Simulation summary

tetragonal HfZrO4 (P-4m2, no. 115) was studied in RPBE, where its computed band gap equals 4.30 eV.

Within GGA-PBEsol, orthorhombic GeSiO4 (Cmmm, no. 65) is found to have a computed band gap of 3.04 eV.

Within rSCAN, hexagonal Pd2Ge (P63/mmc, no. 194) (at 7.5 GPa) is found to have a computed band gap of 0.00 eV.

hexagonal SnO2 (P6222, no. 180) was studied in mBJ, where its computed band gap equals 3.96 eV. Measurements on SnO2 (phase not stated) find a band gap of 3.5 eV (approximate value, undoped n-type).

trigonal MgZn2O3 (P3m1, no. 156) (+3% biaxial strain in the (0001) plane, other dimensions held) was studied in HSE06@PBE, where its computed band gap equals 2.82 eV. Experimentally, MgZn2O3 (alloy, P63mc) has a band gap of 3.99 eV (film, optical transmission).

trigonal NaAu2Ni2P4 (P-3m1, no. 164) was studied in LDA, where its computed band gap equals 0.00 eV.

Within LDA, CuGaSeTe (I4mm) is found to have a computed band gap of 0.00 eV. When CuGaSeTe (I-42d) is measured, the band gap is 1.4 eV (film, optical transmittance and reflectance).

hexagonal GeSb4Te7 (P-3m1, no. 164) was studied in optB88-vdW, where its computed band gap equals 0.17 eV. In experiments on GeSb4Te7 (amorphous), the optical gap is 0.5 eV (film, optical transmission).

Within PBE0, trigonal In6P3As2Sb (P3m1, no. 156) (-1% biaxial strain in the (0001) plane) is found to have a computed band gap of 0.42 eV.

tetragonal CdSnSSe (P4/mmm, no. 123) was studied in HSE, where its computed band gap equals 0.00 eV.

GaSbO4 (P3121) (on the lattice of GaAsO4) was studied in PBE0@PBE, where its computed band gap equals 4.39 eV.

Within HSE06@PBE, tetragonal Ba2HfZrO6 (P4/mmm, no. 123) is found to have a computed band gap of 5.17 eV.

Within GGA-PBE, rhombohedral Li2CdZnP2 (R3m, no. 160) (-3% uniaxial strain along [1-100]) is found to have a computed band gap of 0.84 eV.

cubic CsPbBr3 (Pm-3m) (+2% uniaxial strain along [110]) was studied in GW (G0W0 from PBE), where its computed band gap equals 2.38 eV.

Within HSE, wurtzite MgO (+3% biaxial strain in the (11-20) plane) is found to have a computed band gap of 5.00 eV. In the lab, unstrained MgO (Fm-3m) shows a band gap of 7.77 eV.

trigonal NiCuIn3 (P3m1, no. 156) was studied in GGA-PBE, where its computed band gap equals 0.00 eV.